Crystal	Space group	System	Functional	Remark	Result	observed
WIrO4(1 0 0) surface	P-42_1m	thickness t = 9.2 Å	GGA-PBEsol	-	electron affinity 5.13 eV	-
Sc6InGa2N9	P-31m	-	DFT-LDA	-	mean electron effective mass 0.45 m_e	-
ZnSnPAs(11-20) surface	R3m	thickness t = 4.1 Å	GGA-PBEsol	-	electron affinity 4.24 eV	-
PtNi2	-	(001) surface slab, ~12 Å slab cut parallel to {110} of the cubic parent structure, with Pd occupying the outermost Ni sites	GGA-PBEsol	-	work function 4.98 eV	-
rock-salt GaN	Fm-3m	-	HSE06@PBE	-	calculated smallest direct gap 3.884 eV	GaN (wurtzite, P63mc): band gap 3.4 eV (optical)
ordered Hf0.8Zr0.2C	C2/m	neutral C vacancy (V_C) (next to 6 Hf), 30-atom cell, chemical potentials of the pure elements	GGA-PBEsol	-	formation energy 1.31 eV	-
BaPtZnGa	R3m	-	GGA-PBEsol	-	calculated band gap 0.00 eV	-
Sb2Ga2YN5	I-4m2	-	r2SCAN+SOC	doubtful: it includes the strain energy of another functional's geometry	formation energy -0.01 eV/atom	-